{"compound": "CdI2-type tin diselenide", "method": "optB88-vdW", "remark": "without LO-TO splitting", "ω_max(Γ) [cm-1]": 226}
{"compound": "CrNi", "space_group": "Pmma", "method": "HSE06 hybrid DFT", "remark": "without LO-TO splitting", "ω_max(Γ) [cm-1]": 314}
{"compound": "NiPt3Fe2", "space_group": "C2/m", "method": "r2SCAN meta-GGA", "remark": "without LO-TO splitting", "ω_max(Γ) [cm-1]": 232}
{"compound": "Al6GaBN8", "space_group": "P-4m2", "system": "+2% (001) biaxial strain", "method": "r2SCAN meta-GGA", "remark": "without LO-TO splitting", "ω_max(Γ) [cm-1]": 830}
{"compound": "cobalt", "space_group": "R-3m", "method": "HSE06 hybrid DFT", "remark": "doubtful: the run may have ended in a false, metastable or unconverged electronic or spin state; without LO-TO splitting", "ω_max(Γ) [cm-1]": 259}
{"compound": "Mg2Zn2SSe3", "space_group": "P3m1", "method": "r2SCAN meta-GGA", "remark": "without LO-TO splitting", "ω_max(Γ) [cm-1]": 373}
{"compound": "Na2RbH3", "space_group": "Immm", "system": "with the lattice vectors of CsNa2H3", "method": "r2SCAN meta-GGA", "remark": "without LO-TO splitting", "ω_max(Γ) [cm-1]": 925}
{"compound": "CaRbCsBrI3", "space_group": "Imm2", "method": "GGA-PBEsol", "remark": "without LO-TO splitting", "ω_max(Γ) [cm-1]": 218}
{"compound": "CdPb3Te4", "space_group": "C2/m", "method": "GGA-PBEsol", "remark": "without LO-TO splitting", "ω_max(Γ) [cm-1]": 111}
{"compound": "In2V3ZrC2", "space_group": "P3m1", "method": "GGA-PBEsol", "remark": "without LO-TO splitting", "ω_max(Γ) [cm-1]": 681}
{"compound": "zinc aluminate spinel", "space_group": "Fd-3m", "expt.": "highest zone-centre phonon 758 cm⁻¹ (single crystal, Raman)", "method": "r2SCAN+D3(BJ)-ATM", "remark": "without LO-TO splitting", "ω_max(Γ) [cm-1]": 786}
{"compound": "Cu2VS4", "space_group": "P-42m", "system": "+1.6% biaxial strain in the (001) plane", "method": "optB88-vdW", "remark": "without LO-TO splitting", "ω_max(Γ) [cm-1]": 450}
{"compound": "CaBaCO3F2", "space_group": "P63/mmc", "method": "r2SCAN+D4", "remark": "without LO-TO splitting", "ω_max(Γ) [cm-1]": 1479}
{"compound": "In4GaAs2Bi3", "space_group": "R3m", "method": "GGA-PBEsol", "remark": "without LO-TO splitting", "ω_max(Γ) [cm-1]": 200}
{"compound": "GaIn4N5", "space_group": "R-3m", "method": "r2SCAN meta-GGA", "remark": "without LO-TO splitting", "ω_max(Γ) [cm-1]": 587}
{"compound": "Sc2TeSe3", "space_group": "P1", "system": "(010) plane strained biaxially by -4.5%, remaining dimensions unchanged", "method": "r2SCAN meta-GGA", "remark": "without LO-TO splitting", "ω_max(Γ) [cm-1]": 310}
{"compound": "Ga2In2N3Sb", "space_group": "R3m", "system": "at p = 4 GPa", "method": "r2SCAN meta-GGA", "remark": "without LO-TO splitting", "ω_max(Γ) [cm-1]": 659}
{"compound": "AlGa3PSb3", "space_group": "R3m", "method": "MACE-MPA-0 (machine-learned potential)", "remark": "without LO-TO splitting", "ω_max(Γ) [cm-1]": 399}
{"compound": "MgAl2O4 spinel", "space_group": "Fd-3m", "system": "-1.5% uniaxial strain along [111]", "expt.": "unstrained MgAl2O4 (cubic spinel, Fd-3m): highest zone-centre phonon 768 cm⁻¹ (single crystal, confocal Raman)", "method": "r2SCAN meta-GGA", "remark": "without LO-TO splitting", "ω_max(Γ) [cm-1]": 782}
{"compound": "cubic Laves phase Co2Nb", "system": "uniaxial [111] strain of +3%, laterally clamped", "method": "HSE06 hybrid DFT", "remark": "without LO-TO splitting", "ω_max(Γ) [cm-1]": 370}
{"compound": "Ag3HfS4", "space_group": "P-43m", "method": "PET-OMat-S (machine-learned potential)", "remark": "without LO-TO splitting", "ω_max(Γ) [cm-1]": 363}
{"compound": "Cd2SrO3", "space_group": "Cmmm", "method": "CHGNet 0.3.0 (machine-learned potential)", "remark": "without LO-TO splitting", "ω_max(Γ) [cm-1]": 559}
{"compound": "Co2Mo", "space_group": "Cmcm", "system": "at p = 10 GPa", "method": "MACE-MPA-0 (machine-learned potential)", "remark": "without LO-TO splitting", "ω_max(Γ) [cm-1]": 244}
{"compound": "KLiZnO2", "space_group": "P3m1", "method": "MACE-MPA-0 (machine-learned potential)", "remark": "without LO-TO splitting", "ω_max(Γ) [cm-1]": 499}
{"compound": "Sn2Si3", "space_group": "Imm2", "system": "at 1.5 GPa", "method": "GGA-PBEsol", "remark": "without LO-TO splitting", "ω_max(Γ) [cm-1]": 448}
{"compound": "PdCsBr3", "space_group": "C2/m", "system": "+1.5% (100) biaxial strain", "method": "r2SCAN meta-GGA", "remark": "without LO-TO splitting", "ω_max(Γ) [cm-1]": 257}
{"compound": "In5As2Sb3", "space_group": "R3m", "system": "+1.5% biaxial strain in the (11-20) plane, other dimensions held", "method": "PET-OMAD-S (machine-learned potential)", "remark": "without LO-TO splitting", "ω_max(Γ) [cm-1]": 199}
{"compound": "α-cristobalite silica", "space_group": "P43212", "expt.": "highest zone-centre phonon 1196 cm⁻¹ (powder, infrared spectroscopy)", "method": "PET-OMAD-S (machine-learned potential)", "remark": "without LO-TO splitting", "ω_max(Γ) [cm-1]": 1166}
{"compound": "Cu3Pt2Sr", "space_group": "P6/mmm", "method": "GGA-PBEsol", "remark": "without LO-TO splitting", "ω_max(Γ) [cm-1]": 240}
{"compound": "AlCdSbSe", "space_group": "R3m", "system": "(0001) plane strained biaxially by -3%, remaining dimensions unchanged", "method": "MACE-MPA-0+D3(BJ) (machine-learned potential)", "remark": "without LO-TO splitting", "ω_max(Γ) [cm-1]": 355}
{"compound": "Mn2MoSi", "space_group": "Fm-3m", "method": "GGA-PBEsol", "remark": "without LO-TO splitting", "ω_max(Γ) [cm-1]": 339}
{"compound": "CaKCsBrI3", "space_group": "Imm2", "system": "with the lattice vectors of CsRbCaBrI3", "method": "GGA-PBEsol", "remark": "without LO-TO splitting", "ω_max(Γ) [cm-1]": 217}